## Li3TaTe4 [P-43m]
r2SCAN+rVV10 results
volume: 34.6 Å³/atom

## ZnMo3Se4 [P1]
r2SCANh results
volume: 20.1 Å³/atom

## Cd2Sc3SbS8 [R-3m]
HSE results
volume: 23.0 Å³/atom

## SiO2 [C2/c]
PBE0 results
volume: 11.4 Å³/atom
experiment: SiO2 (P3221): volume 12.56 Å³/atom (diffraction)

## YScH2O2 [I-42d]
r²SCAN results
volume: 11.0 Å³/atom

## IrMoO4 [Cmmm]
r2SCAN+U results
volume: 11.1 Å³/atom

## Cr3O5 [C2/c]
r2SCAN+U results
volume: 9.9 Å³/atom

## InGaSe2 [R3m]
r2SCAN+rVV10 results
volume: 26.8 Å³/atom

## Fe5AlS8 [P3m1]
r²SCAN results
volume: 19.8 Å³/atom

## CaO [Cmcm]
HSE results
volume: 14.5 Å³/atom
experiment: CaO (Fm-3m): volume 13.91 Å³/atom (diffraction)

## MgAl3SiP5 [P2_1]
r²SCAN results
volume: 20.7 Å³/atom

## CaGeAs2 [I-42d]
r²SCAN results
volume: 25.7 Å³/atom

## Hg2SbAs2P [P2_1]
r²SCAN results
volume: 28.3 Å³/atom

## HfTe [P-6m2]
r²SCAN results
volume: 23.5 Å³/atom

## In2AsP [P3m1]
r2SCAN+rVV10 results
volume: 26.8 Å³/atom

## Mn5Ti3Ge2O20 [P2/m]
r2SCAN+U results
volume: 9.6 Å³/atom

## SrCaIn4Sb2As2 [P2_1/m]
HSE06+D3 results
volume: 28.7 Å³/atom

## CaCu2Si2 [I4/mmm]
r²SCAN results
volume: 16.1 Å³/atom
experiment: volume 16.32 Å³/atom (diffraction)

## CaLa2C6 [P2_1/c]
r²SCAN results
volume: 16.2 Å³/atom

## antiperovskite Lu3InN
r²SCAN results
volume: 20.2 Å³/atom
experiment: volume 20.39 Å³/atom (diffraction)

## Hf6Se2S [P-3m1]
r²SCAN results
volume: 20.3 Å³/atom

## Ta5N6 [P6_3/mcm]
r²SCAN results
volume: 11.0 Å³/atom
experiment: volume 10.92 Å³/atom (diffraction)

## RbLuYSbO6 [C2]
r2SCAN0 results
volume: 16.2 Å³/atom

## HgZnGeTe4 [I-4]
r2SCAN+rVV10 results
volume: 31.2 Å³/atom

## LaI2 [I4/mmm]
rev-vdW-DF2 results
volume: 35.6 Å³/atom
experiment: volume 35.81 Å³/atom (diffraction)

## CaN2 [R-3m]
vdW-DF3-opt2 results
volume: 14.6 Å³/atom

## TaTe [P-6m2]
r²SCAN results
volume: 21.4 Å³/atom

## Fe3Pd [Pm-3n]
r²SCAN results
volume: 13.1 Å³/atom
experiment: Fe3Pd (Pm-3m): volume 13.91 Å³/atom (diffraction)

## Pt3Tl2Se2 [R-3m]
r²SCAN results
volume: 22.6 Å³/atom

## Pt2Se3S [P-3m1]
HSE06+D3 results
volume: 18.6 Å³/atom

## Lu2PtC [Cmcm]
r2SCAN+rVV10 results
volume: 17.4 Å³/atom

## LuHf3C4 [Cmmm]
r²SCAN results
volume: 12.9 Å³/atom